Simulation summary

crystal & space group & case & functional & remark & result & experiment \\
\hline
ZrTiV2N4 & P2/m & +2.4% biaxial strain in the (001) plane & SCAN & doubtful & DOS near E_F (about ±0.2 eV) 0.556 states/eV per atom & - \\
monoclinic MoWO5 & C2/m, no. 12 & 86% unlike-species pairs, C2/m ordering & r2SCAN & - & magnetic moment per atom 0.18 μB/atom & - \\
tetragonal ordered Ca0.5Sr0.5SnO3 & P4/mmm, no. 123 & - & SevenNet-0 (machine-learned potential) & - & lowest zone-centre optic mode frequency (negative when imaginary) -121.8 cm^-1 & - \\
trigonal K2Sb2TiS6 & P-3, no. 147 & - & PBEsol & doubtful & directionally averaged hole effective mass (harmonic mean) 0.351 m₀ & - \\
gallium nitride (GaN) & - & at 5 GPa & GFN1-xTB (tight binding) & - & cell volume per atom 12.4 Å³/atom & GaN (P63mc) at ambient pressure: volume = 11.52 Å³/atom (diffraction) \\
monoclinic ordered In0.75Al0.25N & Pm, no. 6 & uniaxial strain ∥ [100]: -1% & r2SCAN & - & electron effective mass 0.11 m₀ & - \\
orthorhombic boron thiophosphate (BPS4) & I222, no. 23 & - & PBE+D3(BJ) & - & formation enthalpy -0.38 eV/atom & - \\
Y2Au2MgSn & P3m1 & - & PET-OMat-S (machine-learned potential) & - & single-crystal elastic constant C44 37.35 GPa; isotropic Poisson ratio (VRH) 0.347; longitudinal sound speed in the polycrystalline material 3.359 km s⁻¹; aggregate shear-wave velocity V_S 1.624 km s⁻¹; elastic Debye temperature θ_D 188.6 K & - \\
SnPtTe4 & P2/m & +2.4% uniaxial strain along [010] & PBE & - & calculated band gap 0.00 eV & - \\
rhombohedral Cd2NF & R-3m, no. 166 & uniaxial strain ∥ [0001]: +0.5% & PBEsol & - & unit cell dimension a 3.435 Å; c-axis lattice parameter 16.61 Å; crystal density 7.568 g/cm³; average nearest-neighbor distance 2.364 Å; smallest first-neighbour distance of fluorine 2.547 Å; distance from F to its farthest first-shell neighbor 2.547 Å & - \\
trigonal CrMo3N4 & P-3m1, no. 164 & - & r2SCAN & - & DOS near E_F (about ±0.4 eV) 0.553 states/eV per atom & - \\
orthorhombic ordered Ga0.5Al0.5BN2 & Amm2, no. 38 & uniaxial strain ∥ [100]: +2% & SevenNet-l3i5+D3(BJ) (machine-learned potential) & - & energy difference ΔE with respect to the unstrained lattice 4.520 meV per atom; σ_uniaxial (tensile > 0) 8.591 GPa & - \\
rhombohedral ordered Mg0.4Zn0.6S & R3m, no. 160 & - & r2SCAN & doubtful: it includes the strain energy of another functional's geometry & formation enthalpy -1.25 eV/atom & - \\
orthorhombic cobalt chromate (CoCrO4) & Pnma, no. 62 & - & PET-OMat-S (machine-learned potential) & - & cell volume per atom 13.2 Å³/atom & CoCrO4 (Cmcm): volume = 11.92 Å³/atom (diffraction) \\
tetragonal TaBiSn2O6 & I4/m, no. 87 & - & LDA & - & lowest zone-centre optic mode frequency (negative when imaginary) -195.2 cm^-1 & - \\
tetragonal MnCaF4 & I4/mcm, no. 140 & ε_biax = +2.4% in the (001) plane, all other strains zero & PBEsol+U & - & maximum local spin moment 4.744 μ_B & - \\
orthorhombic TiNiSi & Pnma & +1% biaxial strain in the (001) plane & PBE & - & distance from Ni to its farthest first-shell neighbor 2.931 Å; (001) out-of-plane strain -0.678 % & - \\
monoclinic Zn5MgTe6 & Cm, no. 8 & - & HSE06@PBE & - & calculated band gap 1.96 eV & - \\
thortveitite-type indium disilicate & - & lattice parameters set to In2Ge2O7 values & PBE0@PBE & - & calculated band gap 4.40 eV & - \\
FePI & Pmn21 & -2% uniaxial strain along [010] & PBEsol & without LO-TO splitting & highest Γ-point phonon frequency 397 cm^-1 & - \\
cubic vanadium monosulfide (VS) & Fm-3m, no. 225 & - & PBEsol & not the ground state & maximum local spin moment 1.447 μ_B & - \\
monoclinic ordered Ge0.25Si0.75O2 & P2/m, no. 10 & ε_biax = +3% in the (001) plane, all other strains zero & SevenNet-l3i5 (machine-learned potential) & - & energy difference ΔE with respect to the unstrained lattice 30.02 meV per atom; average in-plane stress (tensile positive) 18.17 GPa & - \\
orthorhombic NbBiPb2O6 & Amm2, no. 38 & - & r2SCAN+rVV10 & - & formation enthalpy -1.82 eV/atom & - \\
gamma-TiCu & P4/nmm & at 6 GPa & PBEsol & - & DOS near E_F (about ±0.2 eV) 0.577 states/eV per atom; average Fermi velocity 4.083 10⁵ m/s & - \\
Zn2STe & R3m & -0.8% biaxial strain in the (0001) plane & PBEsol & doubtful: the gap is so narrow that the bands may be inverted & electron effective mass 0.10 m₀ & - \\
tetragonal WGeSi & I4mm, no. 107 & - & PBE & - & cell volume per atom 14.5 Å³/atom & - \\
tetragonal Co2KSbAs & I4mm, no. 107 & uniaxial strain ∥ [001]: -1.5% & PBE+rVV10L & - & DOS near E_F (about ±0.2 eV) 0.447 states/eV per atom & - \\
In4PSb3 & Cm & +2.4% biaxial strain in the (010) plane & PBEsol & - & calculated band gap 0.00 eV & - \\
monoclinic ordered Sn0.125Ge0.875S0.25Se0.75 & Pm, no. 6 & - & rev-vdW-DF2 & - & unit cell dimension a 4.355 Å; unit-cell edge length b 3.886 Å; c-axis lattice parameter 22.12 Å; crystal density 5.168 g/cm³; average nearest-neighbor distance 2.553 Å; angle between the a and c axes of the conventional cell 90.60 ° & - \\
orthorhombic calcium ferrite (CaFe2O4) & Cmcm, no. 63 & uniaxial strain ∥ [001]: -1% & SevenNet-0 (machine-learned potential) & - & cell volume per atom 11.1 Å³/atom & - \\
triclinic ordered ZnSi0.25Ge0.75N2 & P1, no. 1 & uniaxial strain ∥ [010]: +1.2% & PBE & - & cell volume per atom 12.1 Å³/atom & - \\
L10 PdPt & P4/mmm, no. 123 & +0.75% (001) biaxial strain & PBE & - & cell volume per atom 15.5 Å³/atom & - \\